Calculations on TlCrO₄F (space group C2/m, monoclinic) with r2SCAN yield a hole effective mass along the b axis of 3.4 m0, a m*h (∥ [101̄]) of 6.6 m0 and a m*h (∥ [101]) of 9.2 m0.
Calculations on CrTiVTe₄ (space group Cm, monoclinic) with r2SCAN yield a d ln μ/d ln V of the magnetic moment μ of 0.23 and an incompressibility K of 51.3 GPa.
Calculations on Tl₂CuCo₃F₁₂ (space group P1, triclinic) with r2SCAN+U yield an avg. Bader vol. (Tl) of 34.4 Å³, an avg. Bader vol. (Cu) of 8.7 Å³, an avg. Bader vol. (Co) of 7.8 Å³ and an avg. Bader vol. (F) of 14.3 Å³.
Calculations on BaAg₂InSn (space group Imm2, orthorhombic) with r2SCAN yield a DOS at EF of 0.45 per eV per atom.
Calculations on RbNaCdTe2 (space group I-4m2) with HSE06 yield a theoretical energy gap of 1.86 eV.
Calculations on MnSnO₃ (manganese metastannate) (space group C2/c, monoclinic) with r2SCAN+U yield a tin electric field gradient (Vzz) of 8.55 ×10²¹ V/m² and a ηQ(Sn) of 0.73.
With r2SCAN, we obtain for La₂AgAuGe₂ (space group P3m1, trigonal) an occupation n_5d per La atom of 2.0, a La 5d-band center vs. EF (occupied states) of -2.91 eV, an occupation n_4f per La atom of 0.2, a La 4f-band center vs. EF (occupied states) of -2.09 eV, an occupation n_4d per Ag atom of 9.7 and an Ag 4d-band center vs. EF (occupied states) of -5.62 eV.
Calculations on BiIn₃Te₄ (space group Immm, orthorhombic) with r2SCAN+rVV10 yield a small-sphere absorption in water over the 400–700 nm range of 13 μm²/μm³ and a small-sphere absorption in water over the 700–1350 nm range of 7.2 μm²/μm³.
With r2SCAN, we obtain for Ca₅Au₄Bi (space group P4/mmm, tetragonal) an average Ca Bader charge of 1.38 e, an average Au Bader charge of -1.42 e and an average Bi Bader charge of -1.22 e.
With r2SCAN, we obtain for C15H17N3O2S (space group P-1) a band gap Eg neglecting spin-orbit coupling (r2SCAN) of 1.43 eV.
When C6H10N2S2 (C2/c) is measured, the volume is 10.29 Å³/atom (293 K, diffraction). With r2SCAN+rVV10, we obtain for C6H10N2S2 (space group C2/c) a cell volume per atom of 9.6 Å³/atom.
Calculations on Nb₂AuIn (space group I4/mmm, tetragonal) with r2SCAN yield a niobium electric field gradient (Vzz) of 3.27 ×10²¹ V/m², a ηQ(Nb) of 0.00, a Nb NQCC (absolute value) of 25.3 MHz, a highest-frequency Nb NQR line of 4.22 MHz, an indium electric field gradient (Vzz) of -14.3 ×10²¹ V/m² and a ηQ(In) of 0.00.